crystal	space group	case	experiment	functional	remark	result
Pd3Pt3Al8	P2/m	-	-	PET-OMat-S (machine-learned potential)	-	E_f -0.73 eV atom⁻¹
Ca4H6BrCl	C2/m	+3% uniaxial strain along [010], other dimensions held	-	B3PW91	-	calculated smallest direct gap 3.156 eV
ScFeBC	P4/nmm	-	-	PBEsol	-	E_f -0.46 eV atom⁻¹
B4NP2As	P3m1	-	-	PBEsol	-	volume per atom 10.7 Å^3/atom
InZrCu4	F-43m	-	-	r²SCAN	-	density of states within about 0.2 eV of the Fermi energy 0.583 states/eV per atom
ScAgZn6	P4/mmm	-	-	r²SCAN-L	-	density of states within about 0.2 eV of the Fermi energy 0.291 states/eV per atom
CaZrSeO6	P312	on the lattice of CaZrTeO6	-	PBEsol	-	K0 77 GPa
ReO3-type titanium(III) fluoride	-	-	TiF3 (R-3c): volume 14.53 Å³/atom (diffraction)	MACE-MPA-0 (machine-learned potential)	-	volume per atom 15.5 Å^3/atom
CdAl4P4S	R3m	-	-	PET-OMat-S (machine-learned potential)	-	volume per atom 21.7 Å^3/atom
Cu2HgGeOTe3	Cm	-	-	MACE-MPA-0 (machine-learned potential)	-	K0 41 GPa
PbAs	P-3m1	-	-	vdW-DF-cx	-	calculated bandgap 0.00 eV
Au2MnGeSe4	I-42m	-	-	PBEsol	without LO-TO splitting	highest-frequency Γ mode without LO–TO splitting 232 cm⁻¹
LaYLu2O6	P4/mmm	-	-	HSE06	-	calculated bandgap 2.98 eV
orthorhombic lanthanum cuprate	-	+1.5% uniaxial strain along [010]	-	PBEsol+DMFT	-	highest long-lived on-site d-electron moment in the paramagnetic (PM) phase 0.783 Bohr magnetons; max. d-shell μ_inst 0.916 Bohr magnetons
Ni4AgGa	Cmmm	-	-	r²SCAN	-	calculated density 9.513 g/cm3; average nearest-neighbour interatomic distance 2.479 Å; unit cell dimension a 3.741 Å; unit-cell edge length b 10.35 Å; lattice parameter c 3.717 Å; average distance from the Ni site to its 14 nearest neighbors 2.688 Å
Cs3SbBr6	Fm-3m	-	-	r²SCAN+D4	-	E_f -1.63 eV atom⁻¹